Benchmark for InS (Pnma)

### Volume
| source | value | notes |
|---|---|---|
| expt. | 23.28 Å³/atom | diffraction |
| PBE | 24.21 Å³/atom | calculated |
| PET-OMat-S (machine-learned potential) | 24.27 Å³/atom | calculated |
| r2SCAN | 23.41 Å³/atom | calculated |
| MACE-MPA-0 (machine-learned potential) | 23.86 Å³/atom | calculated |
| PET-OMAD-S (machine-learned potential) | 22.91 Å³/atom | calculated |
| PBEsol | 22.91 Å³/atom | calculated |